Calculated properties

[HSE06@PBE] ordered Ge0.5Sn2.5N4 in F-43m: calculated band gap = 1.46 eV
[vdW-DF-C09] CuInI4 in R-3m: calculated band gap = 0.00 eV
[PBEsol] ScHf2Nb in Pmm2, (001)-plane biaxial strain: +1.5%: calculated band gap = 0.00 eV
[HSE06] CrOBr, freestanding sheet: calculated band gap = 3.01 eV
[PBE] Ni2PI in Cm, (001)-plane biaxial strain: +2.4%: calculated band gap = 0.00 eV
[optB88-vdW] TaNb5N6 in C2/m, +2% biaxial strain in the (001) plane: calculated band gap = 0.00 eV
[HSE03] ordered Mg0.5Zn0.5SiO3 in R3: calculated band gap = 5.96 eV
[HSE06+D3(BJ)] In3Cu5O4 in C2 (remark: doubtful: the step to a band edge, which was taken from another method's bands, may not hold here): calculated band gap = 0.42 eV
[PBE+D3(BJ)] moissanite-6H (SiC), input structure: variant 2 in space group P63mc: calculated band gap = 2.02 eV [measured: band gap = 2.86 eV (α (mainly 6H), 298 K)]
[mBJ] In3AlN4 in P3m1: calculated band gap = 1.25 eV
[PBE+D3(BJ)] Lu2Si2O7 in C2/m, (001)-plane biaxial strain: +3%: calculated band gap = 4.52 eV [measured: unstrained Lu2Si2O7 (C2/m): optical gap = 7.15 eV (10 K, exciton peak in synchrotron VUV luminescence excitation)]
[SCAN] ε-Bi2O3: calculated band gap = 2.49 eV [measured: Bi2O3 (phase not stated): band gap = 2.8 eV (300 K, direct)]
[LDA] TaWTe4 in P-6m2, +1.5% shear strain between [1-100] and [0001]: calculated band gap = 0.00 eV
[HSE06] tetragonal perovskite BaTiO3, at 2 GPa: calculated band gap = 3.33 eV [measured: BaTiO3 (P4mm) at ambient pressure: band gap = 3.05 eV (ceramic, 298 K)]
[PBE] zinc-blende BP in F-43m, -1.5% uniaxial strain along [111]: calculated band gap = 1.09 eV [measured: unstrained BP (zinc blende, F-43m): band gap = 2.0 eV]
[AM05] SnWO5 in Cc: calculated band gap = 1.54 eV
[HSE06] SbTaC2 in R3m: calculated band gap = 1.13 eV
[HSE06@PBE] ordered Sn0.5Ge0.5Se0.5Te0.5 in R3m, +3% axial strain along [0001] at fixed cross-section: calculated band gap = 0.73 eV
[optB88-vdW] ordered Ba0.75Sr0.25O in Pm-3m, uniaxially strained by +4.5% along [001]: calculated band gap = 2.11 eV
[PBEsol] KSn3P3 in Pnma, uniaxially strained by -1.2% along [010]: calculated band gap = 1.15 eV
[HSE06@PBE] GeSiO4 in Cmmm, at 3 GPa: calculated band gap = 5.29 eV
[HSE06@PBE] Zn4WO7 in F-43m, (111)-plane biaxial strain: -1%: calculated band gap = 4.70 eV
[HSE06@PBE] GeO2 in Ima2: calculated band gap = 5.52 eV [measured: GeO2 (rutile, P42/mnm): band gap = 4.68 eV]
[HSE06+D3(BJ)] Sb2CS in R3m: calculated band gap = 0.00 eV
[PBE0@PBE] hexagonal CsMgCl3 in P63/mmc, -0.5% biaxial strain in the (0001) plane: calculated band gap = 7.24 eV [measured: unstrained CsMgCl3 (P63/mmc): band gap = 8.5 eV]
[HSE06@PBE] Zn3S2Se in P3m1, +4.5% equibiaxial strain in (0001), other strain components zero: calculated band gap = 2.21 eV
[HSE06@PBE] ordered In0.75Ga0.25Se0.75S0.25 in P3m1, (0001)-plane biaxial strain: +0.75%: calculated band gap = 0.96 eV
[PBE] NaBiF2Br2 in P4mm: calculated band gap = 1.54 eV
[HSEsol] willemite-II Si3N4: calculated band gap = 5.40 eV [measured: Si3N4 (cubic spinel, Fd-3m): band gap = 4.8 eV (powder, soft X-ray absorption and emission spectroscopy)]
[LDA] ordered Sn0.5Si0.5O2 in Cmmm, (001)-plane biaxial strain: +1%: calculated band gap = 2.25 eV
[r²SCAN] CaAl2ZrO6 in P4/mmm: calculated band gap = 2.18 eV
[WC] thortveitite-type Mg2P2O7, (001)-plane biaxial strain: +1.6%: calculated band gap = 5.28 eV